At the DFT (PBE) level, PrP (praseodymium phosphide) [Fm-3m, cubic] shows a bulk modulus of 63 GPa. As measured, it has a bulk modulus of 74 GPa (powder, high-pressure synchrotron X-ray diffraction).

At the DFT (PBEsol) level, L12 NiAu3 shows a calculated energy band gap of 0.00 eV.

At the DFT (PBE) level, GaBP2 [R3m] (+1% biaxial strain in the (0001) plane) (remark: without LO-TO splitting) shows a highest phonon wavenumber at q = 0 (without LO–TO splitting) of 710 1/cm.

At the DFT (PBEsol) level, HfW2Mo3C6 [P3m1, trigonal] shows a volume per atom of 10.6 Å³/atom.

According to MACE-MPA-0 (machine-learned potential), Ba2CuTeO6 [I4/mmm, tetragonal] (+1% (110) biaxial strain) (remark: doubtful: it relaxed to a cell whose proportions differ from the given one's by over 8%) has a strain energy per atom of 1.143 meV atom⁻¹ and a mean in-plane stress (negative in compression) of 1.246 GPa.

At the hybrid DFT (HSE06) level, WTiSeTe3 [P3m1] (at 3 GPa) (remark: doubtful: the gap is so narrow that the bands may be crossed or inverted) shows a calculated smallest valence-to-conduction band gap at the same k-point of 0.791 eV.

According to EAM (force field), Fe2Co2PtNi3 [P4mm] has a volume per atom of 11.4 Å³/atom.

At the DFT (PBE) level, Ni3Cd3Te4 [Pm, monoclinic] (remark: doubtful: it includes the strain energy of another functional's geometry) shows an E_form of -0.11 eV per atom.